Simulation summary

According to HSE06 hybrid DFT, Cs2ThCl4I2 in C2/m has a calculated band-gap energy of 5.18 eV.
According to HISS, trigonal PtTiNbSe6 in P3m1, No. 156 has a calculated band-gap energy of 0.00 eV.
According to HSE06 hybrid DFT, monoclinic AlSc3N4 in C2/m, No. 12 (+0.75% (001) biaxial strain) has a calculated band-gap energy of 1.31 eV.
According to vdW-DF3-opt1, trigonal Ga3InSb4 in P3m1, No. 156 has a calculated band-gap energy of 0.00 eV. Experimentally, Ga0.75In0.25Sb (alloy, F-43m) has a band gap of 0.5 eV (polycrystal, 300 K, electrical and optical).
At the HISS+SOC level, trigonal In3AlO4F4 in P3m1, No. 156 shows a calculated band-gap energy of 4.53 eV.
At the HISS level, rhombohedral As2Sb2S3 in R-3m, No. 166 shows a calculated band-gap energy of 0.00 eV.
According to HISS, triclinic LiC2HO2 in P-1, No. 2 ([100] axis strained uniaxially by +1.5%) has a calculated band-gap energy of 5.24 eV.
At the HSE06 hybrid DFT level, monoclinic AlScN2 in C2/m, No. 12 ([100] axis strained uniaxially by -1%) shows a calculated band-gap energy of 1.93 eV.
According to HSE06 hybrid DFT, monoclinic SnMgLi2Se4 in P2/m, No. 10 has a calculated band-gap energy of 0.62 eV. In experiments on SnMgLi2Se4 (orthorhombic), the band gap is 2.62 eV.
At the r2SCAN+rVV10 level, hexagonal Ru5Ta in P-62m, No. 189 shows a calculated band-gap energy of 0.00 eV.
According to MGGAC, orthorhombic RhWO4 in Cmmm, No. 65 (at the lattice parameters of WCrO4) has a calculated band-gap energy of 0.00 eV.
According to DFT-LDA, tetragonal NiPt2W in I-4m2, No. 119 (at the lattice parameters of TaPt2Ni) has a calculated band-gap energy of 0.00 eV.
At the DFT (PBEsol) level, tetragonal Ag3Zr2 in P4/nmm, No. 129 (-1% (100) biaxial strain) shows a calculated band-gap energy of 0.00 eV.
According to HSE06 hybrid DFT, tetragonal Zr3Ca4O10 in I4/mmm, No. 139 has a calculated band-gap energy of 4.71 eV.
At the WC level, tetragonal Pd3W in I4/mmm, No. 139 (at 5 GPa) shows a calculated band-gap energy of 0.00 eV.
At the DFT-LDA level, MgTe in F-43m shows a calculated band-gap energy of 2.40 eV. When MgTe (F-43m) is measured, the band gap is 3.5 eV (quoted in the Experimental column of Table 1).
At the HSE06 hybrid DFT level, Au4AgSn3 in Pmm2 (+2% uniaxial strain along [001]) shows a calculated band-gap energy of 0.00 eV.
According to MS1, CsKLi2ZrTe4 in P2 has a calculated band-gap energy of 2.09 eV.
At the HISS level, Mg2Pb5S4Se3 in R3m shows a calculated band-gap energy of 0.95 eV.
At the PBE0 level, rhombohedral Au3RbSi in R3m, No. 160 (remark: doubtful) shows a calculated band-gap energy of 0.91 eV.
At the SCAN level, CrAs2 in P-6m2 shows a calculated band-gap energy of 0.00 eV.
According to DFT-LDA, rhombohedral BiCa2I in R-3m, No. 166 has a calculated band-gap energy of 0.72 eV.
At the HSE06 hybrid DFT level, Nb4Co in Fmmm shows a calculated band-gap energy of 0.00 eV.
According to HSE06 hybrid DFT, Cs2Y2MgCdSe6 in Amm2 (on the lattice of Cs2Y2MgZnSe6) has a calculated band-gap energy of 3.24 eV.
At the r2SCAN meta-GGA level, tetragonal AlCu2Mo3 in P4/mmm, No. 123 shows a calculated band-gap energy of 0.00 eV.
At the HSE06 hybrid DFT level, orthorhombic V2Hf2CN2 in Imm2, No. 44 shows a calculated band-gap energy of 0.00 eV.
At the evGW0@r2SCAN level, cubic IrTaSi in F-43m, No. 216 shows a calculated band-gap energy of 1.18 eV.
At the evGW0@r2SCAN level, trigonal Al6ScInN8 in P3m1, No. 156 shows a calculated band-gap energy of 2.81 eV.
According to DD-r2SCANH, trigonal TlPbKBr6 in P312, No. 149 has a calculated band-gap energy of 3.18 eV.
At the DFT (PBEsol) level, orthorhombic PtSi ([001] axis strained uniaxially by -2%) shows a calculated band-gap energy of 0.00 eV. Experiment gives unstrained PtSi (B31, Pnma) a band gap of 0 eV (a metal, no gap).
According to HSE06 hybrid DFT, tetragonal Al3NiMn2 in P4/mmm, No. 123 has a calculated band-gap energy of 0.00 eV.
According to M08-HX, P2S in P21/m has a calculated band-gap energy of 2.47 eV.